Computed values

compound, symmetry, case, theory, result, experiment
SSb2Te2, "R3m, no. 160", "ε_biax = +1% in the (0001) plane, all other strains zero", DFT (LDA), lowest optical phonon at the zone centre (negative if imaginary) 51.33 cm⁻¹, -
HfTi2O6, C2, -, DFT-PBEsol, lowest optical phonon at the zone centre (negative if imaginary) 52.63 cm⁻¹; mean electronic relative permittivity 3.273; long-wavelength refractive index (mean over directions) 1.809, -
TaCuIrCo, Pmmm, -, PET-OMat-S (machine-learned potential), lowest optical phonon at the zone centre (negative if imaginary) 115.0 cm⁻¹, -
Bi2NbTa, "Cm, no. 8", -, PET-OMat-S (machine-learned potential), lowest optical phonon at the zone centre (negative if imaginary) 43.96 cm⁻¹, -
AlGa3N4, P-43m, on the lattice of Sc3AlN4, DFT-PBEsol, lowest optical phonon at the zone centre (negative if imaginary) 171.7 cm⁻¹; birefringence (extraordinary less ordinary index) 0.000, -
Al2O4Zn spinel, -, -, DFT-PBEsol, lowest optical phonon at the zone centre (negative if imaginary) 188.9 cm⁻¹; mean electronic relative permittivity 3.456; long-wavelength refractive index (mean over directions) 1.859; birefringence (extraordinary less ordinary index) 0.000, "refractive index 1.805 (spinel, at 589 nm)"
AlAsGaSb, "P3m1, no. 156", -, SevenNet-0+D3(BJ) (machine-learned potential), lowest optical phonon at the zone centre (negative if imaginary) 25.88 cm⁻¹, -
AlAs3GaIn, "P3m1, no. 156", -, PET-MAD-S 1.6 (machine-learned potential), lowest optical phonon at the zone centre (negative if imaginary) 47.32 cm⁻¹, -
BeNaSb, "P63/mmc, no. 194", -, DFT-r2SCAN, lowest optical phonon at the zone centre (negative if imaginary) 49.77 cm⁻¹, -
LiNaO6Ta2, "R3, no. 146", -, DFT-PBEsol, lowest optical phonon at the zone centre (negative if imaginary) 113.6 cm⁻¹; mean electronic relative permittivity 3.983; long-wavelength refractive index (mean over directions) 1.996; birefringence (extraordinary less ordinary index) -0.359, -
P2Sr, "I4/mmm, no. 139", -, DFT-PBE, lowest optical phonon at the zone centre (negative if imaginary) 134.9 cm⁻¹, -
InGaN2, P3m1, +0.5% biaxial strain in the (10-10) plane, PET-MAD-S 1.6 (machine-learned potential), lowest optical phonon at the zone centre (negative if imaginary) 111.2 cm⁻¹, -
BiSbTe3, -, "2D sheet, in-plane strain: +1%, biaxial", PET-MAD-S 1.6 (machine-learned potential), lowest optical phonon at the zone centre (negative if imaginary) 39.90 cm⁻¹, -
scheelite-type GeO4Th, -, under biaxial strain of -1.5% in the (001) plane, DFT-PBEsol, lowest optical phonon at the zone centre (negative if imaginary) 109.1 cm⁻¹; mean electronic relative permittivity 4.485; long-wavelength refractive index (mean over directions) 2.118; birefringence (extraordinary less ordinary index) 0.019, "unstrained GeO4Th (I41/amd): refractive index 1.954 (at 589 nm, along c, polarizing microscope)"
Ag2BLiN2, "I4/mmm, no. 139", -, PET-OMat-S (machine-learned potential), lowest optical phonon at the zone centre (negative if imaginary) -189.0 cm⁻¹, -
Ga3AlP4, P3m1, -, MACE-MPA-0 (machine-learned potential), lowest optical phonon at the zone centre (negative if imaginary) 65.84 cm⁻¹, -
CuPbTe2, "P4/mmm, no. 123", -, MACE-MPA-0 (machine-learned potential), lowest optical phonon at the zone centre (negative if imaginary) -86.18 cm⁻¹, -
AlBGa2Sb4, "Cm, no. 8", -, MACE-MPA-0 (machine-learned potential), lowest optical phonon at the zone centre (negative if imaginary) 49.77 cm⁻¹, -
beta-AuTi3, -, "ε_biax = +1.6% in the (001) plane, all other strains zero", EAM (force field), lowest optical phonon at the zone centre (negative if imaginary) 51.02 cm⁻¹, -
PtS2, "P-3m1, no. 164", -, rev-vdW-DF2, lowest optical phonon at the zone centre (negative if imaginary) 291.1 cm⁻¹, -
C2SiTi, "P3m1, no. 156", under biaxial strain of -0.8% in the (11-20) plane, DFT-PBEsol, lowest optical phonon at the zone centre (negative if imaginary) 201.5 cm⁻¹, -
Hg2SSe, "P-4m2, no. 115", uniaxial strain ε = +0.5% along [001], DFT-PBE, lowest optical phonon at the zone centre (negative if imaginary) 13.53 cm⁻¹, -
wurtzite InN, "P63mc, no. 186", under biaxial strain of -0.75% in the (10-10) plane, PET-OMat-S (machine-learned potential), lowest optical phonon at the zone centre (negative if imaginary) 88.87 cm⁻¹, -
BaPd2Sb2, "P4/mmm, no. 123", under biaxial strain of +1% in the (001) plane, CHGNet 0.3.0 (machine-learned potential), lowest optical phonon at the zone centre (negative if imaginary) -33.18 cm⁻¹, -
AlGa4P5, "Cm, no. 8", -, SevenNet-0 (machine-learned potential), lowest optical phonon at the zone centre (negative if imaginary) 82.68 cm⁻¹, -
Pb2S4Sn, "Ama2, no. 40", -, PET-MAD-S 1.6 (machine-learned potential), lowest optical phonon at the zone centre (negative if imaginary) 23.34 cm⁻¹, -
In2SeTe, -, "2D sheet, in-plane strain: +1%, biaxial", PET-OMat-S (machine-learned potential), lowest optical phonon at the zone centre (negative if imaginary) 33.69 cm⁻¹, -
SSeZr, -, "2D sheet, in-plane strain: +2%, biaxial", SevenNet-l3i5+D3(BJ) (machine-learned potential), lowest optical phonon at the zone centre (negative if imaginary) 115.8 cm⁻¹, -
CdI4Pb, "P3m1, no. 156", under biaxial strain of +2.4% in the (0001) plane, PBE+D3(BJ), lowest optical phonon at the zone centre (negative if imaginary) 16.33 cm⁻¹, -
cubic BiK3, -, uniaxial strain ε = -1% along [110], rev-vdW-DF2, lowest optical phonon at the zone centre (negative if imaginary) 56.86 cm⁻¹, -
Al2NiRu, "P4/mmm, no. 123", under biaxial strain of -1.6% in the (001) plane, DFT-PBEsol, lowest optical phonon at the zone centre (negative if imaginary) 175.8 cm⁻¹, -
Cd2Zn2S3Se, P3m1, +1% biaxial strain in the (0001) plane, Stillinger-Weber (force field), lowest optical phonon at the zone centre (negative if imaginary) 31.16 cm⁻¹, -